[CHGNet 0.3.0 (machine-learned potential)] wurtzite zinc telluride: atomic volume = 29.6 Å3/atom [expt.: volume = 27.59 Å³/atom (diffraction)]
[PET-OMAD-S (machine-learned potential)] In7PSb6 (I-4m2): B0 = 45 GPa
[PBEsol] Ba2SnTe3 (P-3m1): n_avg (long-wavelength limit, mean over directions) = 3.083
[r2SCAN] HfZrPt2Ga4 (Amm2): atomic volume = 16.7 Å3/atom
[rSCAN] BaSrCa2Sb2O (I4mm), -2.4% biaxial strain in the (001) plane: atomic volume = 28.5 Å3/atom
[r2SCAN] Ba2SbZnN (P4/mmm): Hill shear modulus = 26.27 GPa, E_VRH = 65.57 GPa, second-order elastic constant C11 = 86.93 GPa, second-order elastic constant C12 = 13.91 GPa, second-order elastic constant C13 = 23.14 GPa, second-order elastic constant C33 = 98.16 GPa
[r2SCAN+rVV10+SOC] Ti2TaMoNb2C6 (C2), (001) in-plane biaxial strain of -1%: N(E) within ~0.4 eV of EF = 0.318 states/eV per atom, strain energy Es = 4.332 meV per atom, mean biaxial stress (tension positive) = -6.624 GPa
[OFR2] Ti2Pt2Ni2InAl (P-4m2), under uniaxial strain of +1% in the [001] direction: N(E) within ~0.2 eV of EF = 0.801 states/eV per atom
[PBEsol] NbRuMo2 (P4/mmm) (remark: without LO-TO splitting): maximum zone-center phonon frequency (no LO-TO splitting) = 261 cm^-1
[PBEsol] MoWAl4 (Cmmm): atomic volume = 15.1 Å3/atom
[HSE06] GaAlN2 (I-42d), +0.8% biaxial strain in the (100) plane: calculated energy gap = 4.17 eV
[r2SCAN] Zr6Cr3Ir2Pd (Cmmm): minimum optical phonon frequency ω_min at the Γ point (imaginary modes negative) = 73.09 cm^-1